DFT results

| formula | space group | functional | remark | volume [Å3/atom] | observed |
|---|---|---|---|---|---|
| AlGaSe4Tl2 | I-42m, tetragonal | PBEsol+D3 | - | 25.1 | - |
| InNi2O6Ti | R3, rhombohedral | r²SCAN | - | 10.4 | - |
| SnSe3 | P21/m | GGA-PBEsol | - | 26.5 | - |
| Al2B2Fe2Pd | Cmmm, orthorhombic | r²SCAN | - | 10.5 | - |
| CMo3NRu | C2, monoclinic | r²SCAN | - | 12.0 | - |
| Cd2GaLiS3Se | Cm, monoclinic | GGA-PBEsol | - | 23.1 | - |
| AgBaPbZn2 | Imm2, orthorhombic | GGA-PBEsol | - | 24.4 | - |
| Al2S2Se | I41md | r2SCAN-L | - | 24.1 | - |
| MgPd2Ti | Cmmm, orthorhombic | GGA-PBEsol | - | 15.3 | - |
| N6OP4 | Pnnm, orthorhombic | GGA-PBEsol | - | 13.2 | - |
| LaScLu2S6 | Pmn21 | GGA-PBEsol | - | 22.0 | - |
| Pd10AgAu | P4/mmm | GGA-PBEsol | - | 14.9 | - |
| GdYPd6In | P3m1 | GGA-PBEsol | - | 18.4 | - |
| Ag2ZnZrSe4 | Fmm2 | AM05 | - | 25.7 | - |
| C2Nb2Zr | Immm, orthorhombic | r2SCAN+SOC | - | 14.2 | - |
| Cu2In2TeSeS2 | P1 | B3LYP+SOC | - | 25.9 | - |
| L10 FeNi | - | EAM (force field) | - | 11.3 | volume = 11.49 Å³/atom (diffraction) |
| BiP2Sb | Pm, monoclinic | GGA-PBEsol | - | 23.8 | - |
| LiNaTe | Pnma, orthorhombic | MACE-MPA-0 (machine-learned potential) | - | 24.7 | volume = 25.07 Å³/atom (diffraction) |
| As2Cr3Fe3Ge | P-62m, hexagonal | GGA-PBEsol | - | 12.3 | - |
| Al2GaIn3P6 | Cm, monoclinic | r²SCAN | - | 23.0 | - |
| K4Pt2Te3Se | Cm | GGA-PBEsol | - | 30.5 | - |
| Rb4STe | R-3m, rhombohedral | r²SCAN | - | 45.4 | - |
| Nb2PtTa3 | Cmmm, orthorhombic | GGA-PBEsol | - | 17.0 | - |
| S6SeSn4Te | R3m, rhombohedral | PET-OMat-S (machine-learned potential) | - | 26.0 | - |
| Fe2MnNi2 | R-3m, rhombohedral | GGA-PBEsol | - | 10.8 | - |
| GeMn3 | R-3m, rhombohedral | HSE | doubtful | 17.0 | - |
| SSb4Sc5 | I4/mmm, tetragonal | GGA-PBEsol | - | 23.0 | - |
| Hg3Te5Zn2 | I-4m2, tetragonal | Stillinger-Weber (force field) | - | 31.5 | - |
| Au4InSn2 | Pbam | MACE-MPA-0 (machine-learned potential) | doubtful: it relaxed to a cell whose proportions differ from the given one's by over 8% | 23.4 | - |
| Ag3Au3In2 | Pmmm, orthorhombic | HSE | - | 18.6 | - |
| GeNiZr | P4/nmm, tetragonal | GGA-PBEsol | - | 15.4 | - |